First-principles data

compound, symmetry, system, lab value, method, volume [Å3/atom]
cubic Cu3N, Pm-3m, +3% [111] uniaxial strain, unstrained Cu3N (Pm-3m): volume 13.87 Å³/atom (diffraction), r2SCAN+rVV10, 13.5
tetragonal LaPt3P, P4mm, -, -, HSE06, 18.2